According to DFT (r2SCAN), Al5 Mg1 N1 O7 (R3m, rhombohedral) has a volume of 9 A^3/atom.

According to DFT (r2SCAN), the (11-1) La27 Pt17 Rh1 surface (P1, triclinic) has a surface energy per unit area of 0.8 J/m^2.

According to DFT (r2SCAN), hexagonal Mn3Ge (P63/mmc, hexagonal) has a μ₀M (noncollinearity allowed) of 0.00 T and an energy of the FM state above the lowest magnetic order (collinear or noncollinear) of 201 meV per magnetic atom.

According to r2SCAN+U, Hf1 Mo1 O4 (C2/m, monoclinic) has a shear modulus μ of 101 GPa and a Young's modulus of 264 GPa.

At the DFT (r2SCAN) level, the point defect O(i) in Al1 N3 Zr4 (P63/mmc, hexagonal) shows a single-atom oxygen binding energy in the host of 4.26 eV, a relaxation volume of one O interstitial of 1.2 Å^3 and a net cell magnetic moment change ΔM for one added O atom of 0.00 μB.

At the DFT (r2SCAN) level, Ca2 F2 S1 (P-3m1, trigonal) shows a crystallographic density Dx of 2.89 g/cm³, an E_hull (compound itself excluded from the hull) of 35 meV atom⁻¹ and an atomization energy per atom of 5.27 eV atom⁻¹.

According to r2SCAN+rVV10, Ge1 Te2 (I-42d, tetragonal) has a calculated E_gap of 0.4 eV. Measurements on Ge1 Te2 (cubic) find an optical gap of 0.7 eV (film, annealed at 200 °C, crystallised, some Te-Te bonds, Tauc plot).

At the DFT (PBEsol) level, Y7HgZr8N16 (P-1) shows a volume of 13 A^3/atom.

According to r2SCAN+U, Cu2Mn(AsO4)2 (P-1) has a maximum local moment m_max of 4.20 μB, a Js of 0.00 T and a min(E_non-FM) − EFM of -37 meV per magnetic atom.

At the DFT (r2SCAN) level, LiAg2Sn (P63/mmc) shows a volume of 19 A^3/atom. When LiAg2Sn (Fm-3m) is measured, the volume is 17.90 Å³/atom (293 K, diffraction).

At the hybrid DFT (HSE06) level, S2 Sb1 (C2/m, monoclinic) shows a calculated E_gap of 1.7 eV.

At the r2SCAN+rVV10 level, the (105) Sb1 Sn4 Te3 surface (I4/mmm, tetragonal) shows an electron work function of 4.4 eV.

At the r2SCAN+rVV10 level, Cu3 In1 (P63/mmc, hexagonal) shows a magnetic moment per atom of 0.0 μB per atom.

According to r2SCAN+U, O4 Ti1 V1 (P2/c, monoclinic) has a formation energy per atom of -2.9 eV atom⁻¹.

According to DFT (r2SCAN), S1 Se1 Zn2 (P-4m2, tetragonal) has a formation energy per atom of -0.9 eV atom⁻¹.

According to DFT (r2SCAN), Cu2 Ta1 Ti1 (P4/nmm, tetragonal) has a compression modulus of 154 GPa.